Computed values

| Formula | Space group | System | observed | Method | Remark | Result |
|---|---|---|---|---|---|---|
| In4Al2As3P3 | P3m1 | - | - | PET-OMat-S (machine-learned potential) | - | second-order elastic constant C44 27.20 GPa; Poisson's ratio (Voigt–Reuss–Hill average) 0.271; empirically predicted hardness HV 4.755 GPa; longitudinal wave velocity of the polycrystalline aggregate 4.757 km s⁻¹; transverse sound velocity vt of the polycrystalline aggregate 2.665 km s⁻¹; Debye temperature ΘD from the average sound velocity 298.3 K |
| trigonal AgRhS2 | P-3m1 | on the lattice of NaRhS2 | - | HSE06 | - | calculated energy band gap 1.1 eV |
| orthorhombic RuRh2Zn | Cmmm | - | - | HSE06 | - | electronic DOS in a window of about ±0.2 eV centered on the Fermi energy 0.634 states/eV per atom; average vF 5.439 10⁵ m/s |
| tetragonal CsRbLi2Se2 | P4mm | - | - | DD-RSH-CAM | - | calculated minimum direct band gap 4.036 eV |
| monoclinic YAgPb2S4 | P2/m | - | - | LDA | doubtful | average electron effective mass 0.44 m_0 |
| trigonal MgCd2Se3 | P3m1 | - | - | LDA | doubtful: it includes the strain energy of another functional's geometry | heat of formation -0.8 eV atom⁻¹ |
| orthorhombic NiCu2Sn | Amm2 | - | - | LDA | - | electronic DOS in a window of about ±0.2 eV centered on the Fermi energy 0.447 states/eV per atom |
| trigonal Co2In3 | P-3m1 | - | - | HSE06 | - | electronic DOS in a window of about ±0.2 eV centered on the Fermi energy 0.296 states/eV per atom; spin polarization near the Fermi level 10.18 %; largest atomic spin magnetic moment 1.980 μB |
| LiMgP | R-3m | - | LiMgP (F-43m): optical gap = 2.43 eV (taken as a direct gap, at an unstated temperature) | PBEsol+D3(BJ) | - | calculated energy band gap 1.3 eV |
| monoclinic ZrPtS3Se | Cm | - | - | r²SCAN | doubtful: it includes the strain energy of another functional's geometry | heat of formation -1.0 eV atom⁻¹ |
| tetragonal Sr3PbSe4 | P4/mmm | - | - | r²SCAN | - | lowest optical-branch frequency at the BZ center (negative for an imaginary mode) 10.57 cm⁻¹; mean clamped-ion dielectric constant 6.803; long-wavelength index of refraction (isotropic average) 2.608 |
| orthorhombic CdB2O4 | Cccm | - | - | r²SCAN | doubtful | reciprocal of the direction-averaged inverse hole effective mass 1.729 m_0 |
| SrAu2Si2 | I4/mmm | on the lattice of SrCu2Si2 | - | r²SCAN | - | ρλ along the c-axis 12.09 10⁻¹⁶ Ω m² |
| tetragonal CaAu2Ag2 | I4/mmm | - | - | r²SCAN | - | volume per atom 21 Å³/atom |
| tetragonal CaAu2Si2 | I4/mmm | - | - | r²SCAN | - | ρ(300 K) 13 micro-ohm cm |
| PbSn3S4 | Cmmm | - | - | PBEsol | - | heat of formation -0.5 eV atom⁻¹ |
| orthorhombic Ta5Nb | Cmmm | - | - | PBEsol | - | compression modulus 204 GPa |
| monoclinic Cd2Hg2SeS2Te | Pm | +2% uniaxial strain along [010] | - | SG4 | - | volume per atom 28 Å³/atom |
| tetragonal La2ScAg3 | P4/mmm | - | - | r2SCAN+D3(BJ)+SOC | - | electronic DOS in a window of about ±0.2 eV centered on the Fermi energy 0.915 states/eV per atom |
| orthorhombic AgZrTa | Cmme | - | - | PET-OMAD-S (machine-learned potential) | - | heat of formation 0.0 eV atom⁻¹ |
| Ag2CdVTe4 | I-42m | -1.5% uniaxial strain along [001] | - | HSE06 | - | calculated energy band gap 0.0 eV |
| orthorhombic TaVIr2O8 | Immm | - | - | HSE06 | - | heat of formation -1.8 eV atom⁻¹ |
| In3AlAs2P2 | Fmm2 | - | - | LDA | - | volume per atom 25 Å³/atom |
| CdBiSbTe | R3m | - | - | PBEsol | - | calculated energy band gap 0.2 eV |
| tetragonal CdSnZn2Te4 | I-4 | +0.75% uniaxial strain along [001] | - | r²SCAN | - | calculated minimum direct band gap 1.512 eV |
| trigonal Ta4Nb2C3 | P3m1 | - | - | PET-OMAD-S (machine-learned potential) | - | lowest optical-branch frequency at the BZ center (negative for an imaginary mode) 41.20 cm⁻¹ |
| tetragonal Al2AsSb | P-4m2 | - | - | PBEsol | - | calculated minimum direct band gap 0.619 eV |
| MoNi2Al3 | P4/mmm | - | - | HSE06 | - | calculated energy band gap 0.0 eV |
| cubic Cs2RbAsF6 | Fm-3m | - | - | r²SCAN | - | lowest optical-branch frequency at the BZ center (negative for an imaginary mode) -74.47 cm⁻¹ |
| ScIn4N5 | I-4m2 | - | - | HSE06 | - | calculated energy band gap 1.1 eV |
| trigonal Ca3LaAl8 | P3m1 | - | - | r²SCAN | - | density ρ 3.050 g/cm^3; average nearest-neighbor distance 2.969 Å; unit-cell edge length a 5.709 Å; lattice constant c 9.162 Å; mean bond length between the Ca site and its 16 nearest neighbours 3.361 Å |
| Sr3AsBi | Pmmn | - | - | PBEsol | - | compression modulus 34 GPa |